DFT results

HfPt2Cu (P4/mmm); HSE; lowest zone-centre optic mode frequency (negative when imaginary) 101.6 cm^-1
AgCuTl2Te4 (I-4); r²SCAN (remark: without LO-TO splitting); maximum zone-center phonon frequency (no LO-TO splitting) 160 cm^-1
MoP (P-6m2), ε_biax = +1.5% in the (11-20) plane; r²SCAN; relative change in the (11-20) interplanar spacing -1.077 %
PtS7Sn3Te (R3m); HSE; formation energy per atom -0.38 eV/atom
Rh3Ga (Pm-3m); GGA-PBEsol; lowest zone-centre optic mode frequency (negative when imaginary) 144.6 cm^-1; electron-phonon coupling constant λ 0.671; electronic mean free path ℓ at 300 K 2.994 nm
Ge4O9Zn (C2); MACE-MPA-0 (machine-learned potential); volume 12.0 Å3/atom
L12 Al3Ta; SevenNet-l3i5 (machine-learned potential); lowest zone-centre optic mode frequency (negative when imaginary) 151.7 cm^-1
AgInSe2 (P3m1); PET-OMat-S (machine-learned potential); Debye temperature from elastic wave velocities 160.9 K [expt.: AgInSe2 (chalcopyrite, I-42d): Debye temperature = 138 K (single crystal)]
AuBrCs2I2Rb2 (Cmmm); evGW@r2SCAN; calculated band gap 6.08 eV
AsPd5Si (P4/mmm); GGA-PBEsol; average DOS within approximately ±0.2 eV of the Fermi level 0.443 states/eV per atom; shear modulus (VRH average) 52.18 GPa; Young's modulus (Voigt–Reuss–Hill average) 143.2 GPa; elastic stiffness c11 234.6 GPa; elastic stiffness c12 170.6 GPa; elastic stiffness c13 158.7 GPa
O4SiZr (F-43m); r²SCAN; volume 23.4 Å3/atom [expt.: O4SiZr (I41/amd): volume = 10.90 Å³/atom (diffraction)]
CSi (Amm2); HSE; average DOS within approximately ±0.2 eV of the Fermi level 0.134 states/eV per atom